DFT results

crystal	space group	system	theory	remark	result	measured
CdI2-type HfSe₂	-	freestanding sheet, 1 layer	PBE+D3(BJ)	-	mean nearest-neighbor separation 2.675 Å; thickness t measured between outermost atomic centres 3.173 Å; a-axis length 3.731 Å	-
CaBe₂As₂	P-3m1, no. 164	(11-20)-oriented surface, 5.7 Å film	PET-OMat-S+D3(BJ) (machine-learned potential)	-	surface energy 1.01 J/m2	-
GeSi₅N₈	I-4, no. 82	neutral point defect Vac_N (next to 3 Si), 28-atom cell, from the pure elements	DFT (LDA)	doubtful: it includes the strain energy of another functional's geometry	E_form 5.78 eV	-
ZrTiN	Cmmm, no. 65	-	r²SCAN+SOC	doubtful: it includes the strain energy of another functional's geometry	enthalpy of formation -1.39 eV/atom	-
MgCu2SnSe4	C2/m	-	DFT-PBE	-	minimum interatomic distance 2.521 Å	-
SrNi2Ge2	I4/mmm	(100) surface, 8.3 Å film	DFT-PBEsol	-	mean nearest-neighbor separation 2.455 Å; z_max − z_min of the slab's atomic positions 6.513 Å; minimum interatomic distance 2.277 Å	-
MoSSe	P-3m1, no. 164	freestanding sheet, 1 layer	DFT-PBEsol	doubtful: it includes the strain energy of another functional's geometry	enthalpy of formation -0.83 eV/atom	-
SnGeSiN4	Pm	-	HSE06@PBE	-	computed largest eigenvalue gap in the neighborhood of the Fermi level 3.084 eV; computed energy of the lowest unoccupied state relative to the highest occupied state 3.084 eV	-
NiAl	R-3m, no. 166	neutral point defect Cᵢ, 32-atom cell, Ni-rich	DFT (LDA)	doubtful: it includes the strain energy of another functional's geometry	E_form 1.17 eV	-
SiC	P3m1, no. 156	point defect Al_Si (site 2 of 5), 1 in 20	MACE-MPA-0 (machine-learned potential)	-	energy of substitution 0.63 eV	-
HfGeZrTiO₈	P2, no. 3	-	PBEsol+U	-	bulk modulus K 185 GPa	-
GaAs	-	(110) film, about 10 Å thick, with Sb for the outermost As	HSE06@PBE	-	ionization energy 4.80 eV	-
WGeSi	-	(010) slab, about 8 Å thick ({001} on the underlying tetragonal axes), with Pd for the outermost Ge	DFT-PBE	-	density of electronic states g(E) within roughly 0.2 eV on either side of the Fermi level 0.567 states/eV per atom	-
rock salt RbCl	-	-	PBE+D3	-	mean atomic volume 37.8 Å^3/atom	volume 35.63 Å³/atom (diffraction)
BaSrCu₄O₄	I-4m2, no. 119	-	DFT-PBEsol	-	enthalpy of formation -1.39 eV/atom	-
TiP-type ZrAs	-	(11-20)-oriented surface, 9.5 Å film	DFT-r2SCAN	-	density of electronic states g(E) within roughly 0.2 eV on either side of the Fermi level 0.529 states/eV per atom	-